Compound & Space group & Method & Volume [Å³/atom] & measured \\
\hline
B$_8$Ga$_2$Hf$_5$ & P-6m2 & r²SCAN & 11.8 & - \\
kyawthuite (bismuth antimonate) & - & r²SCAN & 13.2 & volume = 12.86 Å³/atom (293 K, diffraction) \\
TiSi3C4 & R3m & r²SCAN & 10.5 & - \\
AlBiNaRu$_3$Ti$_3$ & I-4m2 & r²SCAN & 18.0 & - \\
Mo$_3$Nb$_2$O$_{14}$ & R-3m & HSE & 15.5 & - \\
IrO$_6$Sr$_3$ & R-3 & r²SCAN+rVV10 & 15.8 & - \\
O$_{33}$Ta$_{13}$ & C2/m & r²SCAN & 14.4 & - \\
BBa$_2$LaO$_5$ & I4/mcm & HSE & 14.2 & - \\
KO$_2$Ta & P6$_3$/mmc & HSE & 12.5 & - \\
K$_2$Sb$_6$Th$_5$ & R-3m & r²SCAN+rVV10 & 37.2 & - \\
KMgP & P4/nmm & r²SCAN & 24.9 & - \\
Br$_3$Nb$_2$Te & P-1 & r²SCAN+D4 & 26.2 & - \\
HfHo$_2$Ir$_2$Re$_6$Sc & P3m1 & r²SCAN & 17.5 & - \\
Be$_3$Ni & Pmma & r²SCAN & 8.3 & - \\
palladium disulfide & P2$_1$/c & r²SCAN+rVV10 & 19.1 & PdS2 (Pbca): volume = 18.99 Å³/atom (diffraction) \\
NaSbN2 & R-3m & r²SCAN+rVV10 & 12.3 & - \\